Simulation summary

Formula, Symmetry, System, Method, Remark, Result, measured
AlAsO4, Cmcm, on the lattice of AlPO4, LDA, -, computed E_g^dir 3.401 eV, -
Ga2Se3, Cc, on the lattice of Ga2S3, HSE12, -, computed energy gap 2.43 eV, "unstrained Ga2Se3 (β, Cc): band gap = 2.04 eV (77 K, indirect, electroabsorption)"
CoPd2Al3, P-3m1, -, r2SCAN, -, atomic volume 13.3 Å³/atom, -
K2PBr5, I4mm, -, PBEsol, -, elastic tensor component C13 9.45 GPa; elastic tensor component C33 18.84 GPa; elastic tensor component C44 8.41 GPa; ν_VRH 0.266; aggregate compressional wave velocity V_P 2.618 km s⁻¹; isotropic aggregate V_S 1.478 km s⁻¹, -
Cu2Rh, P-62m, -, PBEsol, -, formation energy 0.19 eV/atom, -
Cu2SrF6, P-31m, -, LDA, -, magnetic moment 0.22 μB per atom, -
V2Cu2MgBaO8, P-3, -, r2SCAN, doubtful, average electron effective mass 6.63 m_e, -
CuAuCs4As2, C2/m, at 4 GPa, PBEsol, doubtful, total (electronic + ionic) dielectric constant 13.3, -
ZnCaO2, P-4m2, -, PET-OMAD-S (machine-learned potential), -, atomic volume 12.9 Å³/atom, -
AuNb3, Pm-3n, -, optPBE-vdW, -, formation energy -0.10 eV/atom, -
GaS, R3m, +1.5% biaxial strain in the (0001) plane, PET-OMat-S+D3(BJ) (machine-learned potential), -, atomic volume 21.9 Å³/atom, unstrained GaS (P63/mmc): volume = 21.57 Å³/atom (diffraction)
Mn5Mo, C2/m, -, LDA, doubtful, mean density of states in a window of roughly ±0.2 eV centred on E_F 1.430 states/eV per atom; degree of spin polarisation around E_F 16.29 %; highest spin moment of any atom 2.407 μB, -